Simulation summary

Formula, Symmetry, Case, Functional, Average volume per atom [Å³/atom], lab value
actinium cadmium bismuth oxide AcCd2BiO6, "R3, No. 146", (0001) plane strained biaxially by -2.4%, HSE06, 14.9, -
1T-NbS2, -, -, rev-vdW-DF2, 18.9, -
Ru-Ir-Co compound Ru2Ir9Co, "P4/mmm, No. 123", at p = 4.5 GPa, MACE-MPA-0 (machine-learned potential), 14.0, -
PbZrO3, Amm2, -0.75% uniaxial strain along [001], PBEsol, 14.4, unstrained PbZrO3 (Amm2): volume = 14.36 Å³/atom (diffraction)
As1 Hf6 Mn1 P1, "P-6, No. 174", spin polarisation off, PBEsol, 17.8, -
Mg-Hf-Ti-Ag compound Mg3HfTi2Ag6, "Cmmm, No. 65", -2% axial strain in the [100] direction, PBEsol, 17.4, -
As1 C2 Hf4 S1, "P-6m2, No. 187", -, PET-OMat-S (machine-learned potential), 15.4, -
Fe-Pt-Ga compound FePt2Ga, "I4/mmm, No. 139", +1% axial strain in the [001] direction, WC, 14.1, -